Computed values

Formula	Symmetry	Case	experimental value	Functional	Remark	Result
rhombohedral Ag2RuBr6	R-3, #148	-	-	rev-vdW-DF2	-	formation energy -0.52 eV per atom
hexagonal SrCuSn	P63/mmc, #194	-	-	vdW-DF-C09	doubtful: it relaxed to a cell whose proportions differ from the given one's by over 8%	volume 25.5 Å³ per atom
tetragonal perovskite potassium manganese fluoride	I4/mcm, #140	under uniaxial strain of -3% in the [001] direction	-	hybrid DFT (HSE06)	not the ground state	net magnetic moment 1.00 μB per atom
rhombohedral Ag3AuS2	R32, #155	-	-	PBEsol+U	-	calculated band gap 1.02 eV
monoclinic Li2GaMnSe4	P2/m, #10	-	-	DFT (r2SCAN)	-	calculated band gap 0.00 eV
triclinic C14H22Cl2Cu2N4O2	P-1, #2	-	-	HSE06+D3(BJ)	-	calculated smallest direct gap 1.470 eV
monoclinic SrRh2SiGe	Cm, #8	-	-	DFT (PBEsol)	-	volume 18.0 Å³ per atom
tetragonal CoRu2Cu	P4/mmm, #123	-	-	DFT (r2SCAN)	-	volume 12.5 Å³ per atom
orthorhombic Ga2SeTe2	Imm2, #44	[100] axis strained by +2.25%, remaining dimensions unchanged	unstrained Ga2SeTe2 (defect zincblende with ordered vacancy planes, F-43m): band gap 1.22 eV (optical transmission and reflectance)	hybrid DFT (HSE06)	-	calculated smallest direct gap 1.901 eV; energy relative to the unstrained cell 2.938 meV/atom; uniaxial stress, positive in tension 1.483 GPa
monoclinic C4H8N2S3	P21, #4	under an applied pressure of 3 GPa	-	r²SCAN+D4	-	volume 9.7 Å³ per atom
tetragonal TiNbAs	P4/nmm, #129	-	-	hybrid DFT (HSE06)	-	density of states within about 0.2 eV of the Fermi level 0.397 states/eV per atom
W2NbAl5	I4/mmm	-	-	optB88-vdW	-	density of states within about 0.2 eV of the Fermi level 0.558 states/eV per atom
rhombohedral CsKIn2F6	R3, #146	+1.6% equibiaxial strain in (10-10)	-	DFT (r2SCAN)	-	volume 19.9 Å³ per atom
tetragonal PtNi2CuTi4	P4mm, #99	-	-	DFT (PBEsol)	-	bulk modulus 169 GPa
rhombohedral Cd3Hg2SSe4	R3m, #160	under uniaxial strain of +1% in the [0001] direction	-	PET-MAD-S 1.6 (machine-learned potential)	-	volume 28.6 Å³ per atom
tetragonal LiCd2AlTe4	I-42m, #121	-	-	DFT (LDA)	-	hole mass (harmonic mean over directions) 0.290 m_e